Simulation summary

Task: estimate the DFT-LDA result for LaCO in C2/m.
Answer: calculated largest eigenvalue gap in the neighborhood of the Fermi level 2.863 eV and calculated ε(lowest unoccupied) − ε(highest occupied) 2.863 eV

Task: estimate the evGW0@r2SCAN result for Zr substituting for Ti in Ruddlesden–Popper Sr3Ti2O7 in I4/mmm (1 in 8).
Answer: calculated largest eigenvalue gap in the neighborhood of the Fermi level 3.928 eV and calculated ε(lowest unoccupied) − ε(highest occupied) 3.928 eV
In experiments on undoped Sr3Ti2O7 (I4/mmm), the band gap is 3.44 eV (powder, 295 K, diffuse reflectance).

Task: estimate the TASK result for a Tl_Ga center in Zr2Pt2GaBi in I-42d (1 out of 4).
Answer: calculated largest eigenvalue gap in the neighborhood of the Fermi level 1.208 eV and calculated ε(lowest unoccupied) − ε(highest occupied) 1.208 eV

Q: What does DFT-LDA give for a V_In× center (site 2 of 2) in LaIn2BiSe4 in P2/m (32-site supercell)?
A: The calculated largest eigenvalue gap in the neighborhood of the Fermi level is 0.203 eV and the calculated ε(lowest unoccupied) − ε(highest occupied) is 0.000 eV.

Q: What does HISS give for CsScCdCl6 in P312?
A: The calculated largest eigenvalue gap in the neighborhood of the Fermi level is 5.932 eV and the calculated ε(lowest unoccupied) − ε(highest occupied) is 5.932 eV.

Q: What does evGW0@r2SCAN give for a Te_In center in wurtzite InP (1 out of 24)?
A: The calculated largest eigenvalue gap in the neighborhood of the Fermi level is 0.732 eV and the calculated ε(lowest unoccupied) − ε(highest occupied) is 0.732 eV.
As measured, InP (P63mc) has a band gap of 1.42 eV (nanostructure, 300 K, photoluminescence).

Q: What does HSE06 hybrid DFT give for a Mg_Cd center in Cd2Zn2SeTe3 in P-4m2 (1 out of 8)?
A: The calculated largest eigenvalue gap in the neighborhood of the Fermi level is 1.747 eV and the calculated ε(lowest unoccupied) − ε(highest occupied) is 1.747 eV.

Task: estimate the mTASK result for a S_O center (next to 1 H and 1 P) in ferroelectric RbH2PO4 in Fdd2 (1 out of 16).
Answer: calculated largest eigenvalue gap in the neighborhood of the Fermi level 8.012 eV and calculated ε(lowest unoccupied) − ε(highest occupied) 8.012 eV

Q: What does HSE06 hybrid DFT give for zircon-type YVO4?
A: The calculated largest eigenvalue gap in the neighborhood of the Fermi level is 4.476 eV and the calculated ε(lowest unoccupied) − ε(highest occupied) is 4.476 eV.
When YVO4 (I41/amd) is measured, the band gap is 3.8 eV.

Q: What does r2SCAN+rVV10 give for a Cr_Al× center in MnCrAlO4 spinel in Imma (28-site supercell)?
A: The calculated largest eigenvalue gap in the neighborhood of the Fermi level is 2.087 eV and the calculated ε(lowest unoccupied) − ε(highest occupied) is 2.087 eV.

Q: What does revM06 give for CdZn2STe2 in P3m1?
A: The calculated largest eigenvalue gap in the neighborhood of the Fermi level is 3.068 eV and the calculated ε(lowest unoccupied) − ε(highest occupied) is 3.068 eV.

Task: estimate the GW (G0W0@r2SCAN) result for a V_Te× center (site 1 of 6) in W2MoTe6 in P3m1 (36-site supercell).
Answer: calculated largest eigenvalue gap in the neighborhood of the Fermi level 0.648 eV and calculated ε(lowest unoccupied) − ε(highest occupied) 0.648 eV